Computed values

tetragonal ordered In0.25Ga0.75P (P-4m2)
functional: r2SCAN+rVV10
hole mass (harmonic mean over directions): 0.227 m_e

rhombohedral BiFeO3 (R3c)
functional: DFT (PBEsol)
computed smallest direct gap: 0.859 eV

tetragonal Al1 Co3 Ti2 (P4/mmm), -2.25% equibiaxial strain in (001), other strain components zero
functional: DFT (PBEsol)
magnetic moment: 0.23 μB per atom

PuGa3 (Pm-3m)
functional: PBEsol+SOC
density of states within about 0.4 eV of the Fermi level: 1.083 states/eV per atom
largest spin moment on one atom: 4.690 μB
largest orbital moment on one atom, in size: 1.935 μB

tetragonal H8 Si1 (I-4m2), under 1 GPa
functional: r2SCAN+D3(BJ)
volume: 9.3 Å³ per atom

rhombohedral Er1 Na1 Te2 (R-3m)
functional: DFT (r2SCAN)
remark: without LO-TO splitting
highest zone-center phonon: 156 cm⁻¹

rhombohedral C5 Ti1 V4 (R-3m)
functional: hybrid DFT (HSE06)
density of states within about 0.2 eV of the Fermi level: 0.226 states/eV per atom

trigonal Mo2 Nb1 O8 (P-3m1), lattice fixed to that of CrMo2O8
functional: SCAN
density of states within about 0.4 eV of the Fermi level: 0.266 states/eV per atom

monoclinic Cu2 O3 S1 (P21/c)
functional: r2SCAN-L
electron effective mass: 2.02 electron masses

orthorhombic Cd1 O4 V2 (Cmcm)
functional: PET-OMat-S (machine-learned potential)
remark: not the ground state; doubtful: it relaxed to a cell whose proportions differ from the given one's by over 8%
volume: 11.2 Å³ per atom
measured: Cd1 O4 V2 (Fd-3m): volume 11.74 Å³/atom (diffraction)

hexagonal Co1 Sb2 W1 (P63/mmc)
functional: hybrid DFT (HSE06)
shear modulus (Hill average): 82.28 GPa
Young's modulus (Hill average): 211.0 GPa
elastic constant C11: 229.3 GPa
elastic constant C12: 108.3 GPa
elastic constant C13: 130.7 GPa
elastic constant C33: 263.9 GPa

rhombohedral In1 Nb3 Ru4 (R-3m)
functional: DFT (PBEsol)
lattice constant a: 4.445 Å
lattice constant c: 21.87 Å
density: 10.62 g/cm³
mean distance to the nearest neighbour: 2.679 Å

trigonal Ac1 Ag1 O6 Se1 (P312)
functional: DFT (PBEsol)
remark: without LO-TO splitting
highest zone-center phonon: 670 cm⁻¹

rhombohedral Cu4 Ge1 Te5 (R-3m)
functional: PET-OMat-S (machine-learned potential)
elastic constant C44: 36.17 GPa
Poisson's ratio (Hill average): 0.340
longitudinal speed of sound in a polycrystal: 3.639 km/s
transverse speed of sound in a polycrystal: 1.790 km/s
elastic Debye temperature: 214.8 K

tetragonal Se4 Sn1 Zn2 (I-4)
functional: MACE-MPA-0 (machine-learned potential)
remark: without LO-TO splitting
highest zone-center phonon: 212 cm⁻¹

rhombohedral ordered In0.5Al0.5S (R-3m)
functional: optB88-vdW
lowest optical phonon at the zone centre (negative if imaginary): 33.76 cm⁻¹

tetragonal Fe5 Mn2 Pd1 (P4mm)
functional: PBEsol+DMFT
largest lasting moment of a d shell in the paramagnet: 3.298 μB
largest instantaneous moment of a d shell: 3.519 μB

tetragonal Fe3 Ni2 (P4/mmm)
functional: DFT (PBEsol)
density of states within about 0.2 eV of the Fermi level: 0.719 states/eV per atom
spin polarisation near the Fermi level: -9.43 %
largest spin moment on one atom: 2.512 μB
measured: Fe0.6Ni0.4 (alloy, Fm-3m): ordered moment 2.44 μB (polycrystal, for Fe, 298 K, disordered, neutron scattering)

orthorhombic Cd1 Cu2 S4 Si1 (Pmn21), (010) plane strained biaxially by -0.75%
functional: DFT (PBEsol)
energy relative to the unstrained cell: 1.004 meV/atom
mean in-plane stress, positive in tension: -1.043 GPa

Mn4AuC2As (P-6m2)
functional: DFT (PBEsol)
formation energy: -0.10 eV per atom

rhombohedral Ga1 In6 P2 Sb5 (R3m)
functional: PET-OMat-S (machine-learned potential)
formation energy: -0.09 eV per atom

Sc6HfZr (Pmm2)
functional: rSCAN
density of states within about 0.2 eV of the Fermi level: 1.622 states/eV per atom

β-InSe (P63/mmc), at 0.5 GPa
functional: r2SCAN+D3(BJ)
remark: without LO-TO splitting
highest zone-center phonon: 231 cm⁻¹
measured: InSe (P63/mmc) at ambient pressure: highest zone-centre phonon 227 cm⁻¹ (micro-Raman at room temperature)

orthorhombic C1 Se2 (Cmce), under 1 GPa
functional: PBEsol+D3(BJ)
computed band gap: 2.09 eV